{"formula": "Ti₂Fe intermetallic", "sg": "I4/mmm", "case": "(110) surface, thickness t = 6.3 Å", "xc": "MACE-MPA-0 (machine-learned potential)", "surface energy [J/m²]": 1.93}
{"formula": "Mg14InSn", "sg": "P4/mmm", "case": "Ag substituting for Mg (site 2 of 5), 1 in 28", "xc": "r2SCAN meta-GGA", "lattice constant a [Å]": 6.299, "lattice constant c [Å]": 8.940, "mean distance from the doped site to its 12 nearest neighbours [Å]": 3.104, "change in volume per atom [%]": -1.640}
{"formula": "Sc₂VC₂ (scandium vanadium carbide)", "sg": "C2/c", "xc": "DFT (PBEsol)", "volume [Å³ per atom]": 13.2}
{"formula": "InBiS₂ (indium bismuth sulfide)", "sg": "P2₁/m", "xc": "rev-vdW-DF2", "remark": "doubtful: it includes the strain energy of another functional's geometry", "formation energy [eV per atom]": -0.51}
{"formula": "BaGeP₂(110) surface", "sg": "I-42d", "case": "thickness t = 15.2 Å", "xc": "HSE06 hybrid DFT", "mean distance to the nearest neighbour [Å]": 2.510, "distance between the film's outermost nuclei [Å]": 13.92, "shortest distance between two atoms [Å]": 2.168}
{"formula": "chromium thiophosphate", "sg": "C2/m", "xc": "PBEsol+U+SOC", "largest spin moment on one atom [μB]": 3.218, "largest orbital moment on one atom, in size [μB]": 0.022, "experimental value": "ordered moment 2.8 μB (for Cr, give or take 0.1, at 3 K, by neutron diffraction, on a powder)"}
{"formula": "Zn₅MgS₂Se₄", "sg": "Cm", "xc": "PBE0", "theoretical band gap [eV]": 3.28}
{"formula": "In9GaSn2", "sg": "P4/mmm", "case": "neutral Ga-on-In antisite (site 3 of 4), 24-atom cell", "xc": "HSE06 hybrid DFT", "density of states within about 0.4 eV of the Fermi level [states/eV per atom]": 0.432}
{"formula": "Ti2TaRu3", "sg": "Cmmm", "case": "(010) surface, 13.0 Å film", "xc": "vdW-DF3-opt1", "remark": "doubtful: it includes the strain energy of another functional's geometry", "surface energy [J/m²]": 2.66}
{"formula": "CoBaSO", "sg": "P2₁/m", "xc": "HSE06 hybrid DFT", "theoretical widest gap near the Fermi level [eV]": 3.176, "theoretical gap between filled and empty levels [eV]": 3.176, "largest spin moment on one atom [μB]": 2.471, "experimental value": "CoBaSO (Cmcm): band gap 1.3 eV (single crystal, 295 K, optical conductivity from reflectance); CoBaSO (orthorhombic, BaZnSO type, Cmcm): ordered moment 2.75 μB (for Co, neutron powder diffraction)"}
{"formula": "VMo intermetallic", "sg": "Pmmn", "xc": "r2SCAN meta-GGA", "lattice constant a [Å]": 3.076, "lattice constant b [Å]": 4.367, "lattice constant c [Å]": 8.570, "density [g/cm³]": 8.474, "mean distance to the nearest neighbour [Å]": 2.605, "shortest distance between two atoms [Å]": 2.577}
{"formula": "rhombohedral NiLaO₃", "xc": "PBEsol+SOC", "density of states within about 0.4 eV of the Fermi level [states/eV per atom]": 0.442}
{"formula": "Sn3Ge5", "sg": "P-4m2", "case": "neutral Ge vacancy (next to 4 Ge), 32-atom cell, Sn-rich", "xc": "r2SCAN meta-GGA", "formation energy [eV]": 2.64}
{"formula": "PtCu3", "sg": "Pm-3m", "xc": "vdW-DF3-opt2", "density of states within about 0.2 eV of the Fermi level [states/eV per atom]": 0.462}
{"formula": "NiAu₂ intermetallic", "sg": "C2/m", "case": "(001) surface, thickness t = 20.1 Å", "xc": "DFT-LDA", "magnetic moment [μB per atom]": 0.09}
{"formula": "Ga₄Al₃N₇ (gallium aluminum nitride)", "sg": "Cm", "case": "In replacing Ga (In_Ga) (site 4 of 4), substitution level 1/8", "xc": "evGW0@PBEsol", "theoretical widest gap near the Fermi level [eV]": 3.762, "theoretical gap between filled and empty levels [eV]": 3.762}
{"formula": "Pt₃HfSe₆Te₂", "sg": "P3m1", "case": "neutral Pt on the Te site (Pt_Te) (site 1 of 2), 36-atom supercell", "xc": "r2SCAN+D3(BJ)", "density of states within about 0.4 eV of the Fermi level [states/eV per atom]": 0.185}
{"formula": "potassium chromium disulfide(11-20) surface", "sg": "P-3m1", "case": "thickness t = 5.4 Å", "xc": "r2SCAN meta-GGA", "electron affinity [eV]": 3.05}
{"formula": "TaSn3S7Se", "sg": "P3m1", "case": "neutral S vacancy (site 5 of 7), 36-atom cell", "xc": "rev-vdW-DF2", "density of states within about 0.4 eV of the Fermi level [states/eV per atom]": 0.181}
{"formula": "Nb₄VIr₅ intermetallic", "sg": "P4/mmm", "case": "(101) surface, thickness t = 11.2 Å", "xc": "DFT (PBEsol)", "surface energy [J/m²]": 3.06}
{"formula": "Al₃GaP₃As", "sg": "Cm", "case": "neutral Al vacancy (V_Al) (next to 1 As and 3 P), 32-atom cell, μi = μi(pure element)", "xc": "r2SCAN meta-GGA", "formation energy [eV]": 5.52}
{"formula": "Ga₂Al₃P₅ (gallium aluminum phosphide)", "sg": "R3m", "xc": "HSE06 hybrid DFT", "volume [Å³ per atom]": 20.4}
{"formula": "TaW₂Mo intermetallic", "sg": "P4/mmm", "case": "Nb replacing Ta (Nb_Ta), substitution level 1/8", "xc": "HSE06 hybrid DFT", "density of states within about 0.4 eV of the Fermi level [states/eV per atom]": 0.347}
{"formula": "Hg₃SeTe₂(010) surface", "sg": "Imm2", "case": "thickness t = 20.3 Å", "xc": "DFT (PBEsol)", "work function [eV]": 4.91}
{"formula": "ScAuAl intermetallic", "sg": "P-62c", "case": "Ag replacing Au (Ag_Au) (next to 6 Al and 3 Sc), substitution level 1/12", "xc": "r2SCAN meta-GGA", "remark": "doubtful: it relaxed to a cell whose proportions differ from the given one's by over 8%", "density of states within about 0.4 eV of the Fermi level [states/eV per atom]": 0.429}
{"formula": "Ag₄SnSb (silver tin antimonide)", "sg": "P4/mmm", "case": "(110) surface, thickness t = 7.8 Å", "xc": "DFT (PBEsol)", "surface energy [J/m²]": 0.49}
{"formula": "orthorhombic CoYbO₃", "xc": "HSE06 hybrid DFT", "remark": "4f levels left out", "theoretical band gap [eV]": 3.19}
{"formula": "MgCdZnS₃ (magnesium cadmium zinc sulfide)", "sg": "Imm2", "xc": "HSE06 hybrid DFT", "volume [Å³ per atom]": 22.6}
{"formula": "ZrNiInSe₃ (zirconium nickel indium selenide)", "sg": "Cmcm", "xc": "r2SCAN+rVV10", "density of states within about 0.4 eV of the Fermi level [states/eV per atom]": 0.512}
{"formula": "Li2ZrF6", "sg": "P-31m", "case": "(10-11) surface, 12.6 Å film", "xc": "HISS", "theoretical band gap [eV]": 9.81}
{"formula": "TiTa2W2Mo4", "sg": "C2/m", "case": "(100) surface, 12.8 Å film", "xc": "DFT (PBEsol)", "density of states within about 0.2 eV of the Fermi level [states/eV per atom]": 0.767}
{"formula": "Sr₂Zn₇Al intermetallic", "sg": "C222", "case": "Na replacing Sr (Na_Sr), substitution level 1/6", "xc": "r2SCAN meta-GGA", "substitution energy [eV]": 1.46}